Within r2SCAN+rVV10, CsGa3(SeO3)2F6 [P63mc] is found to have a calculated energy gap of 5.8 eV.
Within HSE06, AlZnSbTe [Pmn2$_{1}$] is found to have a calculated energy gap of 2.1 eV.
spinel zinc indate was studied in HSE06, where its calculated energy gap equals 3.0 eV.
InNaSi$_{2}$O$_{6}$ clinopyroxene was studied in HSE06, where its calculated energy gap equals 5.7 eV.
BeCaO$_{2}$ [P3$_{1}$21] was studied in DD-RSH-CAM, where its calculated energy gap equals 8.6 eV.
Within HSE06, AlInSb$_{2}$ [R3m] is found to have a calculated energy gap of 1.1 eV.
Within HSE06, BaBS$_{3}$ [P2$_{1}$/c] is found to have a calculated energy gap of 3.8 eV.
Within r2SCAN+U, CrAg$_{2}$O$_{2}$ [P$\bar{3}$m1] is found to have a calculated energy gap of 0.0 eV.
SnTe$_{5}$ [P2/m] was studied in HSE06, where its calculated energy gap equals 0.0 eV.
PdTl$_{2}$F$_{5}$ [P4/mmm] was studied in r²SCAN, where its calculated energy gap equals 1.0 eV.
Within HSE06, SnIn$_{2}$Se$_{4}$ [C2/m] is found to have a calculated energy gap of 0.1 eV.
Within HSE06, GaInCuAgTe$_{4}$ [I$\bar{4}$] is found to have a calculated energy gap of 1.1 eV.
Within HSE06, lanthanum oxytelluride [I4/mmm] is found to have a calculated energy gap of 2.8 eV.
Ruddlesden-Popper barium orthoplumbate was studied in r2SCAN0, where its calculated energy gap equals 3.6 eV. As measured, it has an optical gap of 1.45 eV (from a Tauc plot, at an unstated temperature, by diffuse reflectance, on a powder).
Pt$_{2}$CuS$_{4}$ [P2/m] was studied in HSE06+D3, where its calculated energy gap equals 1.0 eV.
Within HSE06, SnSb$_{2}$Te$_{4}$ [R$\bar{3}$m] is found to have a calculated energy gap of 0.3 eV.
trisodium antimonide [P6$_{3}$/mmc] was studied in HSE06+D3, where its calculated energy gap equals 1.3 eV. Experiment gives it a band gap of 1.1 eV (hexagonal, n-type photocathode).
K$_{3}$TbP$_{2}$O$_{8}$ [P2$_{1}$/m] was studied in HSE06 (remark: 4f levels left out), where its calculated energy gap equals 7.0 eV.
PaCs$_{2}$F$_{6}$ [Cmcm] was studied in r²SCAN, where its calculated energy gap equals 1.2 eV.
Within DD-r2SCANH, TbHBr$_{2}$ [P6$_{3}$/mmc] (remark: 4f levels left out) is found to have a calculated energy gap of 5.7 eV.
Within r²SCAN, PbTl$_{2}$O$_{4}$ [Pnma] is found to have a calculated energy gap of 1.5 eV.
Within HSE06, beta-mercuric peroxide is found to have a calculated energy gap of 2.2 eV.
tricalcium uranate [R$\bar{3}$] was studied in HSE06, where its calculated energy gap equals 4.2 eV.
Within HSE06, ZnInAlS4 [R3m] is found to have a calculated energy gap of 1.5 eV.